First-principles data

compound & symmetry & case & theory & remark & result & measured \\
\hline
W2V2O11 & #166 & - & rVV10 & - & elastic constant C33 55.61 GPa; elastic constant C44 19.82 GPa; Hill-averaged Poisson ratio 0.323 & - \\
Zn2CdMgTe4 & #111 & - & DFT (r2SCAN) & - & ΔE_f -0.67 eV/atom & - \\
Al2AuAgLa8 & #139 & - & DFT (PBEsol) & doubtful: the cells may differ in a second way, such as a distortion that only some of them made, so their differences needn't come from the stated change & highest Γ-point phonon frequency of the simulation cell 224.6 cm-1 & - \\
AlScYN3 & #156 & +2% uniaxial deformation along [0001], cell otherwise fixed & LAK & - & average electron effective mass 0.34 mₑ & - \\
Al3Ga2InSb6 & #156 & biaxially strained by +1% in the (11-20) plane & AM05 & - & volume per atom 30.5 Å³ per atom & - \\
Lu2C3N6 & #12 & - & DFT (r2SCAN) & without LO-TO splitting & highest-frequency Γ mode without LO–TO splitting 2113 cm-1 & Lu2C3N6 (R-3c): highest zone-centre phonon 2080 cm⁻¹ (infrared) \\
Ga2BP3 & #44 & - & DFT (r2SCAN) & - & ΔE_f -0.37 eV/atom & - \\
InGaAt6 & C2 & - & HSE06+D3(BJ) & - & lowest zone-centre optic mode frequency (negative when imaginary) 31.60 cm-1 & - \\
Cs3SO4F & #215 & - & SevenNet-0 (machine-learned potential) & - & polycrystalline P-wave velocity 3.075 km s⁻¹; shear sound speed (polycrystalline) 1.624 km s⁻¹; Debye temperature from elastic constants 187.8 K & - \\
ReHfB2 & #38 & - & rev-vdW-DF2 & - & density of states N(E) averaged over approximately E_F ± 0.2 eV 0.433 states/eV per atom; mean Fermi velocity ⟨v_F⟩ 4.318 10⁵ m/s & - \\
anti-CdI2-type Ti2O & P-3m1 & +2% uniaxial strain along [1-100], other dimensions held & SevenNet-l3i5 (machine-learned potential) & - & energy difference ΔE with respect to the unstrained lattice 5.010 meV atom⁻¹; stress along the uniaxial loading direction (positive for tension) 6.437 GPa & - \\
ZrSe2Br2 & #12 & - & rVV10 & - & bulk modulus B 26 GPa & - \\
BaSrZn4O6 & C2/m & - & DFT (r2SCAN) & doubtful & directional harmonic mean hole mass ⟨1/m_h*⟩⁻¹ 0.999 mₑ & - \\
hexagonal tricobalt nitride & - & +1.5% strain applied along the [0001] axis & MACE-MPA-0 (machine-learned potential) & without LO-TO splitting & highest-frequency Γ mode without LO–TO splitting 433 cm-1 & - \\
Lu3YSb2Se2 & #8 & - & DFT (PBEsol) & - & ΔE_f -1.38 eV/atom & - \\
TlYGeBr6 & #149 & - & mBEEF & - & average electron effective mass 2.05 mₑ & - \\
Al3PtHf2 & #65 & - & hybrid DFT (HSE06) & - & volume per atom 17.2 Å³ per atom & - \\
MgCaGe & #216 & - & BLYP+D3 & - & volume per atom 25.3 Å³ per atom & - \\
Pb2In7 & #162 & - & LDA (VWN) & - & calculated energy gap 0.00 eV & - \\
Ni4HfMg & #216 & - & DFT (r2SCAN) & - & electron-phonon mass enhancement parameter λ 0.305; electron MFP at 300 K 5.886 nm & - \\
IrCoF6 & #148 & at a pressure of 3 GPa & hybrid DFT (HSE06) & - & maximum atom-resolved spin moment 2.740 μB & - \\
FePtCaSi2 & #119 & - & hybrid DFT (HSE06) & - & elastic constant C33 217.3 GPa; elastic constant C44 85.68 GPa; Hill-averaged Poisson ratio 0.214; polycrystalline P-wave velocity 5.928 km s⁻¹; shear sound speed (polycrystalline) 3.576 km s⁻¹; Debye temperature from elastic constants 467.2 K & - \\
AlNb2TiC2 & #194 & - & PET-MAD-S 1.6 (machine-learned potential) & - & volume per atom 13.0 Å³ per atom & - \\
InSbSSe2 & #156 & strained +4.5% in shear between [11-20] and [1-100] & DFT (LDA) & - & energy difference ΔE with respect to the unstrained lattice 4.262 meV atom⁻¹; σ_shear 1.212 GPa & - \\
AlNbO4 & I41md & - & r²SCAN+rVV10 & - & calculated energy gap 2.58 eV & - \\
Ga3InTe3Se & #156 & biaxially strained by +0.75% in the (0001) plane & HSE06+D3 & - & calculated energy gap 1.13 eV & - \\
SnTlAgF6 & #149 & - & SevenNet-l3i5 (machine-learned potential) & - & ΔE_f -2.11 eV/atom & - \\
Ga3Cu2La & #191 & - & DFT (PBEsol) & - & volume per atom 16.9 Å³ per atom & - \\
NbPt & P4/mmm & on the lattice of NbRh & BEEF-vdW & without LO-TO splitting & highest-frequency Γ mode without LO–TO splitting 210 cm-1 & - \\
Zr2AlSi2 & C2/c & - & PET-OMat-S (machine-learned potential) & - & volume per atom 17.2 Å³ per atom & - \\
Sn2SiGe5 & #8 & biaxially strained by +2% in the (001) plane & PET-MAD-S 1.6 (machine-learned potential) & - & energy difference ΔE with respect to the unstrained lattice 6.595 meV atom⁻¹; average of the two in-plane principal stresses (tension taken as positive) 2.050 GPa & - \\
AlNi2Ge & #123 & - & hybrid DFT (HSE06) & - & density of states N(E) averaged over approximately E_F ± 0.4 eV 0.215 states/eV per atom; highest Γ-point phonon frequency of the simulation cell 319.2 cm-1 & - \\